{"formula": "rhombohedral ordered Hf0.5Ti0.5N", "sg": "R-3m", "xc": "the Boltzmann equation for a metal (on r²SCAN's electron-phonon coupling, with PBEsol's spin-orbit correction)", "electron mean free path λ at room temperature (r2SCAN, with any SOC correction) [nm]": 3.5, "electron-phonon resistivity ρ_e-ph at room temperature [micro-ohm cm]": 22.34, "r2SCAN resistivity of a square wire of width 8 nm at room temperature, including any spin-orbit correction [micro-ohm cm]": 29.5, "r2SCAN Drude scattering time τ of electrons at room temperature, including any SOC correction [fs]": 4.4, "r2SCAN electrical resistivity anisotropy ratio (max/min, including any SOC correction)": 1.20, "phonon-limited resistivity at room temperature along the most conductive direction (r2SCAN, with any spin-orbit correction) [micro-ohm cm]": 21.12}
{"formula": "tetragonal CePd5Ag2", "sg": "I4/mmm", "xc": "the Boltzmann equation for a metal (on r²SCAN's electron-phonon coupling, with PBEsol's spin-orbit correction)", "electron mean free path λ at room temperature (r2SCAN, with any SOC correction) [nm]": 28.0, "ρ_ph(300 K) from r2SCAN with any SOC correction [micro-ohm cm]": 22.72, "r2SCAN resistivity of a square wire of width 8 nm at room temperature, including any spin-orbit correction [micro-ohm cm]": 37.7, "electron mean free time in the Drude model at room temperature [fs]": 63.1, "r2SCAN electrical resistivity anisotropy ratio (max/min, including any SOC correction)": 2.06, "phonon-limited resistivity at room temperature along the most conductive direction (r2SCAN, with any spin-orbit correction) [micro-ohm cm]": 14.91}
{"formula": "Sc4ZrN4", "sg": "I4/m", "xc": "phonons alone in r²SCAN, at 300 K", "electron mean free path λ at room temperature (r2SCAN, with any SOC correction) [nm]": 8.7, "electron-phonon resistivity ρ_e-ph at room temperature [micro-ohm cm]": 27.09}
{"formula": "tetragonal LaCu2Ge2", "sg": "I4/mmm", "xc": "phonons alone in r²SCAN, at 300 K", "electron mean free path λ at room temperature (r2SCAN, with any SOC correction) [nm]": 11.3, "electron-phonon resistivity ρ_e-ph at room temperature [micro-ohm cm]": 14.86}
{"formula": "BaAg", "sg": "Pnma", "xc": "phonons alone in r²SCAN, at 300 K", "electron mean free path λ at room temperature (r2SCAN, with any SOC correction) [nm]": 6.0, "ρ_ph(300 K) from r2SCAN with any SOC correction [micro-ohm cm]": 51.80}
{"formula": "orthorhombic ThCoGe2", "sg": "Cmcm", "xc": "the Boltzmann equation for a metal (on r²SCAN's electron-phonon coupling, with PBEsol's spin-orbit correction)", "electron mean free path λ at room temperature (r2SCAN, with any SOC correction) [nm]": 5.8, "electron-phonon resistivity ρ_e-ph at room temperature [micro-ohm cm]": 30.67, "r2SCAN resistivity of a square wire of width 8 nm at room temperature, including any spin-orbit correction [micro-ohm cm]": 33.8, "r2SCAN Drude scattering time τ of electrons at room temperature, including any SOC correction [fs]": 10.7, "r2SCAN electrical resistivity anisotropy ratio (max/min, including any SOC correction)": 3.60, "phonon-limited resistivity at room temperature along the most conductive direction (r2SCAN, with any spin-orbit correction) [micro-ohm cm]": 20.90}
{"formula": "cubic TaW3", "sg": "Fm-3m", "xc": "the Boltzmann equation for a metal (on r²SCAN's electron-phonon coupling, with PBEsol's spin-orbit correction)", "electron mean free path λ at room temperature (r2SCAN, with any SOC correction) [nm]": 23.2, "ρ_ph(300 K) from r2SCAN with any SOC correction [micro-ohm cm]": 5.05, "r2SCAN resistivity of a square wire of width 8 nm at room temperature, including any spin-orbit correction [micro-ohm cm]": 21.3, "r2SCAN Drude scattering time τ of electrons at room temperature, including any SOC correction [fs]": 22.2, "r2SCAN electrical resistivity anisotropy ratio (max/min, including any SOC correction)": 1.00, "phonon-limited resistivity at room temperature along the most conductive direction (r2SCAN, with any spin-orbit correction) [micro-ohm cm]": 5.05}
{"formula": "cubic perovskite ScRh3B", "xc": "phonons alone in r²SCAN, at 300 K", "electron mean free path λ at room temperature (r2SCAN, with any SOC correction) [nm]": 5.0, "electron-phonon resistivity ρ_e-ph at room temperature [micro-ohm cm]": 27.97}
{"formula": "Ca2Cu2Ga", "sg": "Immm", "xc": "phonons alone in r²SCAN, at 300 K", "electron mean free path λ at room temperature (r2SCAN, with any SOC correction) [nm]": 8.9, "electron-phonon resistivity ρ_e-ph at room temperature [micro-ohm cm]": 19.30}
{"formula": "Heusler Ni2HfAl", "xc": "the Boltzmann equation for a metal (on r²SCAN's electron-phonon coupling, with PBEsol's spin-orbit correction)", "electron mean free path λ at room temperature (r2SCAN, with any SOC correction) [nm]": 3.1, "electron-phonon resistivity ρ_e-ph at room temperature [micro-ohm cm]": 37.50, "r2SCAN resistivity of a square wire of width 8 nm at room temperature, including any spin-orbit correction [micro-ohm cm]": 43.5, "r2SCAN Drude scattering time τ of electrons at room temperature, including any SOC correction [fs]": 6.1, "r2SCAN electrical resistivity anisotropy ratio (max/min, including any SOC correction)": 1.00, "phonon-limited resistivity at room temperature along the most conductive direction (r2SCAN, with any spin-orbit correction) [micro-ohm cm]": 37.50}
{"formula": "tetragonal HfAu", "sg": "P4/nmm", "xc": "the Boltzmann equation for a metal (on r²SCAN's electron-phonon coupling, with PBEsol's spin-orbit correction)", "electron mean free path λ at room temperature (r2SCAN, with any SOC correction) [nm]": 8.6, "ρ_ph(300 K) from r2SCAN with any SOC correction [micro-ohm cm]": 18.41, "r2SCAN resistivity of a square wire of width 8 nm at room temperature, including any spin-orbit correction [micro-ohm cm]": 29.1, "r2SCAN Drude scattering time τ of electrons at room temperature, including any SOC correction [fs]": 14.3, "r2SCAN electrical resistivity anisotropy ratio (max/min, including any SOC correction)": 2.16, "phonon-limited resistivity at room temperature along the most conductive direction (r2SCAN, with any spin-orbit correction) [micro-ohm cm]": 15.12}
{"formula": "monoclinic NbMoS4", "sg": "Pm", "xc": "phonons alone in r²SCAN, at 300 K", "electron mean free path λ at room temperature (r2SCAN, with any SOC correction) [nm]": 1.9, "ρ_ph(300 K) from r2SCAN with any SOC correction [micro-ohm cm]": 222.76}
{"formula": "monoclinic Zr2NiGa3", "sg": "Cm", "xc": "phonons alone in r²SCAN, at 300 K", "electron mean free path λ at room temperature (r2SCAN, with any SOC correction) [nm]": 4.8, "ρ_ph(300 K) from r2SCAN with any SOC correction [micro-ohm cm]": 41.43}
{"formula": "Hf3Al4C6", "sg": "R-3m", "xc": "the Boltzmann equation for a metal (on r²SCAN's electron-phonon coupling, with PBEsol's spin-orbit correction)", "electron mean free path λ at room temperature (r2SCAN, with any SOC correction) [nm]": 11.6, "ρ_ph(300 K) from r2SCAN with any SOC correction [micro-ohm cm]": 34.45, "r2SCAN resistivity of a square wire of width 8 nm at room temperature, including any spin-orbit correction [micro-ohm cm]": 45.5, "r2SCAN Drude scattering time τ of electrons at room temperature, including any SOC correction [fs]": 20.7, "maximum-to-minimum directional resistivity ratio": 13.35, "phonon-limited electrical resistivity at room temperature in the lowest-resistivity direction [micro-ohm cm]": 23.83}
{"formula": "orthorhombic La5Ni6In11", "sg": "Cmmm", "xc": "phonons alone in r²SCAN, at 300 K", "electron mean free path λ at room temperature (r2SCAN, with any SOC correction) [nm]": 7.8, "ρ_ph(300 K) from r2SCAN with any SOC correction [micro-ohm cm]": 56.94}
{"formula": "tetragonal Ca4SiAs", "sg": "P4/mmm", "xc": "phonons alone in r²SCAN, at 300 K", "electron mean free path λ at room temperature (r2SCAN, with any SOC correction) [nm]": 6.1, "ρ_ph(300 K) from r2SCAN with any SOC correction [micro-ohm cm]": 54.15}
{"formula": "rock salt ScS", "sg": "Fm-3m", "xc": "phonons alone in r²SCAN, at 300 K", "electron mean free path λ at room temperature (r2SCAN, with any SOC correction) [nm]": 2.8, "electron-phonon resistivity ρ_e-ph at room temperature [micro-ohm cm]": 31.76, "experimental value": "resistivity 20 μΩ cm (300 K)"}
{"formula": "YPt2In", "sg": "P63/mmc", "xc": "the Boltzmann equation for a metal (on r²SCAN's electron-phonon coupling, with PBEsol's spin-orbit correction)", "electron mean free path λ at room temperature (r2SCAN, with any SOC correction) [nm]": 6.2, "ρ_ph(300 K) from r2SCAN with any SOC correction [micro-ohm cm]": 27.70, "r2SCAN resistivity of a square wire of width 8 nm at room temperature, including any spin-orbit correction [micro-ohm cm]": 38.8, "r2SCAN Drude scattering time τ of electrons at room temperature, including any SOC correction [fs]": 9.0, "maximum-to-minimum directional resistivity ratio": 1.49, "phonon-limited electrical resistivity at room temperature in the lowest-resistivity direction [micro-ohm cm]": 24.68}
{"formula": "γ-TiCu", "sg": "P4/nmm", "xc": "phonons alone in r²SCAN, at 300 K", "electron mean free path λ at room temperature (r2SCAN, with any SOC correction) [nm]": 6.3, "ρ_ph(300 K) from r2SCAN with any SOC correction [micro-ohm cm]": 18.57}
{"formula": "1T-PdTe2", "xc": "the Boltzmann equation for a metal (on r²SCAN's electron-phonon coupling, with PBEsol's spin-orbit correction)", "electron mean free path λ at room temperature (r2SCAN, with any SOC correction) [nm]": 6.1, "ρ_ph(300 K) from r2SCAN with any SOC correction [micro-ohm cm]": 27.78, "r2SCAN resistivity of a square wire of width 8 nm at room temperature, including any spin-orbit correction [micro-ohm cm]": 44.4, "r2SCAN Drude scattering time τ of electrons at room temperature, including any SOC correction [fs]": 7.2, "maximum-to-minimum directional resistivity ratio": 1.19, "phonon-limited electrical resistivity at room temperature in the lowest-resistivity direction [micro-ohm cm]": 26.33}
{"formula": "trigonal HfZr2C3", "sg": "P-3m1", "xc": "the Boltzmann equation for a metal (on r²SCAN's electron-phonon coupling, with PBEsol's spin-orbit correction)", "electron mean free path λ at room temperature (r2SCAN, with any SOC correction) [nm]": 24.9, "ρ_ph(300 K) from r2SCAN with any SOC correction [micro-ohm cm]": 15.91, "r2SCAN resistivity of a square wire of width 8 nm at room temperature, including any spin-orbit correction [micro-ohm cm]": 57.9, "r2SCAN Drude scattering time τ of electrons at room temperature, including any SOC correction [fs]": 29.4, "maximum-to-minimum directional resistivity ratio": 1.00, "phonon-limited electrical resistivity at room temperature in the lowest-resistivity direction [micro-ohm cm]": 15.88}
{"formula": "orthorhombic Nb6Mo5Ru", "sg": "Immm", "xc": "phonons alone in r²SCAN, at 300 K", "electron mean free path λ at room temperature (r2SCAN, with any SOC correction) [nm]": 12.3, "electron-phonon resistivity ρ_e-ph at room temperature [micro-ohm cm]": 7.53}
{"formula": "tetragonal NiHf2N2", "sg": "I4/mmm", "xc": "the Boltzmann equation for a metal (on r²SCAN's electron-phonon coupling, with PBEsol's spin-orbit correction)", "electron mean free path λ at room temperature (r2SCAN, with any SOC correction) [nm]": 9.2, "electron-phonon resistivity ρ_e-ph at room temperature [micro-ohm cm]": 15.62, "r2SCAN resistivity of a square wire of width 8 nm at room temperature, including any spin-orbit correction [micro-ohm cm]": 25.9, "r2SCAN Drude scattering time τ of electrons at room temperature, including any SOC correction [fs]": 12.9, "r2SCAN electrical resistivity anisotropy ratio (max/min, including any SOC correction)": 1.41, "phonon-limited resistivity at room temperature along the most conductive direction (r2SCAN, with any spin-orbit correction) [micro-ohm cm]": 14.11}
{"formula": "hexagonal OsB", "sg": "P-6m2", "xc": "the Boltzmann equation for a metal (on r²SCAN's electron-phonon coupling, with PBEsol's spin-orbit correction)", "electron mean free path λ at room temperature (r2SCAN, with any SOC correction) [nm]": 13.4, "ρ_ph(300 K) from r2SCAN with any SOC correction [micro-ohm cm]": 7.98, "r2SCAN resistivity of a square wire of width 8 nm at room temperature, including any spin-orbit correction [micro-ohm cm]": 13.9, "r2SCAN Drude scattering time τ of electrons at room temperature, including any SOC correction [fs]": 14.5, "maximum-to-minimum directional resistivity ratio": 1.95, "phonon-limited electrical resistivity at room temperature in the lowest-resistivity direction [micro-ohm cm]": 6.68}